First-principles data

| crystal | space group | system | theory | remark | result | lab value |
|---|---|---|---|---|---|---|
| CaSm2Mo4O16 | C2/c | - | HSE | - | density 5.08 g/cm³ | - |
| ordered GeTe0.5Se0.5 | R3m | (10-17) slab | r2SCAN+rVV10 | - | surface energy 0.38 J/m2 | - |
| ordered HoGe0.25Si0.75 | Pmm2 | neutral V_Si | r²SCAN | 4f moments left out | change of the net moment by a vacancy 0.00 μB | - |
| K3BiTe3 | P2_13 | - | DD-r2SCANH with spin-orbit coupling | - | excess of the least direct gap over the band gap by DD-r2SCANH 0.08 eV | - |
| Ca2Cu2HfS5 | C2/m | - | r²SCAN | - | volume 19.3 Å³/atom | - |
| ordered AcHg0.5Cd0.5 | Fm-3m | - | r²SCAN | - | density 9.58 g/cm³; energy above competing phases 6 meV/atom; cohesive energy 2.59 eV/atom; states at Fermi level 1.04 per eV per atom | - |
| Au3TaTe4 | P-43m | - | r2SCAN+rVV10 | - | density 8.85 g/cm³; energy above competing phases 4 meV/atom; cohesive energy 3.87 eV/atom | - |
| Cu2Al2Te3S | C2 | - | HSE | - | energy of formation -0.60 eV/atom | - |
| zircon-type lutetium orthovanadate | - | - | HSE | - | calculated band gap 4.59 eV | optical gap = 3.76 eV (at an unstated temperature, by optical absorption, on a single crystal) |
| Fe4Co | C2/m | - | r²SCAN | - | net moment 2.48 μB/atom | - |
| CeIr3B2 | P6/mmm | - | r²SCAN | - | shear modulus 126 GPa; Young's modulus 325 GPa | - |
| ordered Mg0.25Cd0.75Te | I-42m | - | HSE | - | calculated least direct gap 2.01 eV; calculated band gap with spin-orbit coupling 1.72 eV | - |
| Cu2HgSiTeS3 | Cm | (110) slab | r²SCAN | may be polar | surface energy 0.41 J/m2 | - |
| LiRu2B2 | Cmmm | (100) slab | r²SCAN | - | adsorption energy of whole H2O in r2SCAN -0.94 eV | - |
| ordered PbZr0.2Ti0.8O3 | Cmm2 | - | HSE | - | calculated band gap with spin-orbit coupling 3.29 eV; density 7.55 g/cm³; energy above competing phases 16 meV/atom | - |
| SrIn2As2 | P6_3/mmc | (0001) slab | r²SCAN | - | surface energy 0.86 J/m2 | - |